Simulation summary

MnTi2O4 in Fd-3m was studied in r2SCAN, where its total magnetic moment per atom equals 0.79 μ_B/atom.
As1 I2 Sr2 Tl1 in P-6m2 (+0.75% biaxial strain in the (0001) plane) was studied in PBE, where its atomic volume equals 39.5 Å3/atom.
Within LDA, Ga3 In5 Se5 Te3 in Cm (-3% uniaxial strain along [010], other dimensions held) is found to have a calculated E<sub>g</sub> of 0.31 eV.
Pb6SnS7 in R-3 (-3% uniaxial strain along [11-20], other dimensions held) was studied in HSE06, where its calculated minimum direct band gap equals 0.381 eV.
tetragonal chromium monoboride in I4<sub>1</sub>/amd (-1% uniaxial strain along [100]) was studied in PBEsol, where its atomic volume equals 8.1 Å3/atom. In experiments on unstrained CrB (Cmcm), the volume is 8.55 Å³/atom (diffraction).
Al1 In1 Sb6 Tl4 in Cm was studied in r2SCAN+rVV10 (remark: doubtful: it includes the strain energy of another functional's geometry), where its formation energy equals 0.04 eV atom⁻¹.
Cs2 F2 Ga1 H4 Li1 in C2/m (-2% uniaxial strain along [001]) was studied in LDA, where its atomic volume equals 14.4 Å3/atom.
zinc-blende SiGe in F-43m was studied in PBEsol (remark: doubtful: it includes the strain energy of another functional's geometry), where its energy per atom referenced to the P21 structure equals 2.73 meV/atom.
ordered GaSe<sub>0.25</sub>S<sub>0.75</sub> in P3m1 (-0.8% biaxial strain in the (0001) plane) was studied in PET-MAD-S 1.6+D3(BJ) (machine-learned potential), where its atomic volume equals 21.9 Å3/atom.
Within PET-OMat-S (machine-learned potential), Co3 Fe4 Pt1 in P4/mmm is found to have a lowest zone-centre optic mode frequency (negative when imaginary) of 79.09 1/cm.
Within PBEsol, Al3 Cu1 in I4/mmm is found to have an electronic density of states near the Fermi level (within about 0.2 eV) of 0.338 states/eV per atom, a mean carrier speed at the Fermi energy of 12.70 10⁵ m/s, a Drude plasma energy ħω_p averaged over directions of 10.45 eV, a ħω_p,ab of 10.61 eV, a free-carrier plasma energy in the c direction of 10.13 eV and a direction-averaged ρλ of 6.156 10⁻¹⁶ Ω m².
Within PBE, Mn2 O6 Sn1 Zr1 in R3 is found to have a largest on-site spin moment of 4.378 Bohr magnetons.
ordered Cd<sub>0.5</sub>Hg<sub>0.5</sub>Se in P3m1 (-4.5% biaxial strain in the (11-20) plane) was studied in PBEsol, where its strain energy per atom equals 20.85 meV/atom and its average in-plane normal stress (+ tensile, − compressive) equals -2.159 GPa.
ordered Ga<sub>0.5</sub>Al<sub>0.5</sub>P in Cm (Cm order with 44% unlike pairs) was studied in LAK (remark: doubtful: it includes the strain energy of another functional's geometry), where its formation energy equals -0.66 eV atom⁻¹.
Within PBE, AlAg in Cmmm is found to have an atomic volume of 17.3 Å3/atom. In the lab, AlAg (R-3m) shows a volume of 17.18 Å³/atom (diffraction).
Al1 In2 O6 Sc1 in Cm (+1% biaxial strain in the (010) plane) was studied in LDA, where its lattice parameter a equals 11.59 Å, its cell parameter along the b axis equals 3.086 Å, its unit-cell parameter c equals 6.679 Å, its ρ<sub>calc</sub> equals 5.713 g/cm3, its average nearest-neighbor distance equals 1.973 Å and its d<sub>min</sub>(Sc–first shell) equals 1.932 Å.
Al1 B3 N4 in P-6m2 was studied in GW (G₀W₀@PBEsol), where its calculated E<sub>g</sub> equals 4.33 eV.
Cu1 Mg1 Te2 in P3m1 was studied in PET-OMat-S (machine-learned potential), where its lowest zone-centre optic mode frequency (negative when imaginary) equals 14.98 1/cm.
O6 Pb1 Sn2 Sr1 in I-42m was studied in LDA, where its calculated minimum direct band gap equals 1.586 eV.
L12-ordered Fe<sub>3</sub>Pt (+2% biaxial strain in the (001) plane) was studied in PBEsol, where its total magnetic moment per atom equals 2.11 μ_B/atom. Measurements on unstrained Fe3Pt (Cu3Au type, Pm-3m) find a saturation moment per atom of 2.24 μB (0 K, ordered state).
Within PBE, Mn1 Ni2 Pt1 in Pmm2 (-2.4% biaxial strain in the (010) plane, other dimensions held) is found to have an average nearest-neighbor distance of 2.492 Å, a d<sub>min</sub>(Pt–first shell) of 2.541 Å and a longest Pt–neighbour distance in the first coordination sphere of 2.707 Å.
Within PBE, hcp hafnium in P6<sub>3</sub>/mmc (remark: without LO-TO splitting) is found to have a highest-frequency Γ mode without LO–TO splitting of 97 1/cm.
Cu1 Ga1 I4 in I-4 was studied in LDA, where its hole effective mass m<sub>h</sub>* harmonically averaged over directions equals 0.688 m0.
Within PBE, ordered Ta<sub>0.25</sub>Nb<sub>0.75</sub>N in Pmm2 (+4.5% biaxial strain in the (001) plane) is found to have a calculated E<sub>g</sub> of 0.00 eV.
Si5Ge3Sn2 in R3m (at 2 GPa) was studied in LDA, where its atomic volume equals 21.9 Å3/atom.
Within r2SCAN, Re1 S1 Te1 in P-6m2 (at 6 GPa) is found to have an electronic density of states near the Fermi level (within about 0.2 eV) of 0.789 states/eV per atom.
Within PW91, Ag2 Al1 Co1 in P3m1 (remark: doubtful) is found to have a largest on-site spin moment of 1.118 Bohr magnetons.
Al2 In1 O6 Sc1 in P-3m1 (at 3 GPa) was studied in LDA, where its m<sub>e</sub>* equals 0.46 m0.
Al4 As6 Ga3 P1 in Cm (-1% biaxial strain in the (100) plane) was studied in WC, where its calculated E<sub>g</sub> equals 1.16 eV.
S5 Se3 Ta2 W2 in Cm was studied in optB88-vdW, where its electronic density of states near the Fermi level (within about 0.4 eV) equals 0.406 states/eV per atom.
Within LDA, Hf1 S1 Se1 in P3m1 is found to have a calculated minimum direct band gap of 1.421 eV.
aluminum niobate in P-4m2 was studied in revPBE (remark: doubtful), where its hole effective mass m<sub>h</sub>* harmonically averaged over directions equals 1.084 m0.